Computed values

## Cd<sub>5</sub>Se<sub>2</sub>Te<sub>3</sub> (No. 160)
DFT (PBE) results
formation energy from the elements: -0.60 eV/atom

## NaLaTi2O6 (P4/mmm)
SevenNet-l3i5 (machine-learned potential) results
elastic constant C<sub>44</sub>: 76.68 GPa

## monoclinic TaW2ReS8 (P2/m)
r2SCAN+D3(BJ) results
density of states within about 0.4 eV of the Fermi energy: 0.486 states/eV per atom

## Au<sub>2</sub>Ag<sub>3</sub>Pd<sub>3</sub> intermetallic (No. 99)
PET-MAD-S 1.6 (machine-learned potential) results
remark: without LO-TO splitting
highest phonon wavenumber at q = 0 (without LO–TO splitting): 183 cm⁻¹

## Al2NP (P3m1), -2% biaxial strain in the (11-20) plane
DFT (PBE) results
total energy per atom referenced to zero strain: 9.113 meV per atom
mean in-plane stress (negative in compression): -4.817 GPa

## hexagonal FeSe (P63/mmc), +1.5% biaxial strain in the (0001) plane
DFT (PBE) results
mean atomic volume: 16.3 Å³ per atom
observed: unstrained FeSe (P63/mmc): volume 17.02 Å³/atom (diffraction)

## Mg2GeSiN4 (Pc), at 5 GPa
DFT (PBEsol) results
cell parameter a: 5.033 Å
length of lattice vector b: 5.334 Å
length of lattice vector c: 8.205 Å
calculated density: 3.912 g/cm^3
nearest-neighbor distance averaged over all atoms: 1.829 Å
smallest first-neighbour distance of magnesium: 2.036 Å

## rock-salt GeS (No. 225)
DFT (PBE) results
mean atomic volume: 20.1 Å³ per atom
observed: GeS (Pnma): volume 20.54 Å³/atom (diffraction)

## cobalt nickel silicide Co<sub>2</sub>Ni<sub>3</sub>Si<sub>10</sub> (No. 71), ε_[010] = +1.6%, uniaxial
DFT (PBEsol) results
longest Si bond length in the first coordination shell: 2.762 Å
mean ε<sub>trans</sub>: -0.565 %

## Gd3SnC (Pm-3m)
DFT (PBE) results
formation energy from the elements: -0.64 eV/atom

## gallium aluminum antimonide Ga<sub>3</sub>Al<sub>2</sub>Sb<sub>5</sub> (No. 160), ε_[11-20] = +1.5%, uniaxial
MACE-MPA-0 (machine-learned potential) results
mean atomic volume: 30.0 Å³ per atom

## InBPAs (No. 160)
PBE+D3(BJ) results
remark: without LO-TO splitting
highest phonon wavenumber at q = 0 (without LO–TO splitting): 720 cm⁻¹

## MgTaNbO6 (P-421m), -3.6% biaxial strain in the (001) plane
DFT (PBEsol) results
cell parameter a: 4.556 Å
length of lattice vector c: 9.410 Å
calculated density: 6.702 g/cm^3
nearest-neighbor distance averaged over all atoms: 1.953 Å
smallest first-neighbour distance of niobium: 1.937 Å
longest Nb bond length in the first coordination shell: 1.986 Å

## Tl<sub>4</sub>Ga<sub>4</sub>SSe<sub>7</sub> (No. 6), (001) biaxial strain, ε = +2%
rev-vdW-DF2 results
total energy per atom referenced to zero strain: 4.517 meV per atom
mean in-plane stress (negative in compression): 1.312 GPa

## Mn3Pt (P-4m2), -2.25% biaxial strain in the (001) plane, other dimensions held
DFT (PBEsol) results
nearest-neighbor distance averaged over all atoms: 2.531 Å
smallest first-neighbour distance of manganese: 2.530 Å
longest Mn bond length in the first coordination shell: 2.643 Å

## zirconium tantalum silicide ZrTa<sub>3</sub>Si<sub>2</sub> (No. 26), (001) biaxial strain, ε = +1.5%
PET-MAD-S 1.6 (machine-learned potential) results
total energy per atom referenced to zero strain: 7.038 meV per atom
mean in-plane stress (negative in compression): 4.327 GPa